Calculated properties

Compound & Symmetry & System & Method & Remark & Result & experiment \\
\hline
La$_3$CuO$_5$ (lanthanum copper oxide) & P$\bar{1}$, triclinic & - & r²SCAN & - & average volume per atom 16.9 A^3/atom & - \\
Li$_4$FeRh$_5$O$_{11}$ (lithium iron rhodium oxide) & P6$_3$/mmc, hexagonal & - & r2SCAN+U & - & average volume per atom 9.8 A^3/atom & - \\
CuZr2MoN4 & P21/m & - & r²SCAN & - & density 7.39 g/cm^3; E$_{compound}$ − E$_{competing}$ phases 178 meV/atom; cohesive energy 6.05 eV per atom; DOS at the Fermi level 0.10 per eV per atom & - \\
Ti$_2$GaGe$_2$ (titanium gallium germanide) & P4/mbm, tetragonal & - & r²SCAN & the magnetic order is undecided & maximum on-site magnetic moment 0.37 Bohr magnetons; spontaneous magnetization 0.13 T; absolute DOS spin polarization at E$_F$ 22 %; energy by which FM order is favored over the best competing order 2.7 meV per magnetic atom & - \\
Ni-Pd-Cu compound Ni$_4$Pd$_3$Cu & P4/mmm, tetragonal & - & r²SCAN & - & calculated band gap E$_g$ 0.00 eV & - \\
CuFe2HfC2O4F12 & C2/c & (001) surface & r2SCAN+rVV10 & - & specific surface energy 0.48 J/m^2 & - \\
CsBiO (cesium bismuth oxide) & P$\bar{3}$m1, trigonal & - & HSE06 with spin-orbit coupling & - & E$_g$,dir − E$_g$ (HSE06+SOC) 0.78 eV; spin–orbit lowering of the HSE06 gap E$_g$ -0.43 eV; E$_g$ (HSE06, no SOC) 0.00 eV & - \\
Al$_3$SbO$_6$ & P$\bar{3}$1m, trigonal & - & r2SCAN+rVV10 & - & ΔE$_f$ -2.64 eV per atom & - \\
MnThN$_3$ (manganese thorium nitride) & Pm$\bar{3}$m, cubic & (211) slab & PBEsol & - & electron work function 5.02 eV & - \\
NaCuMnGeO4 & Pc & - & r2SCAN+U & - & ΔE$_f$ -1.70 eV per atom & - \\
NiTiO3 & R3c & - & r2SCAN+U & - & average volume per atom 10.1 A^3/atom & NiTiO3 (R-3): volume 10.11 Å³/atom (diffraction) \\
Nb-Mn-Al compound Nb$_2$Mn$_2$Al & C2/m, monoclinic & - & PBEsol & - & compression modulus 202 GPa & - \\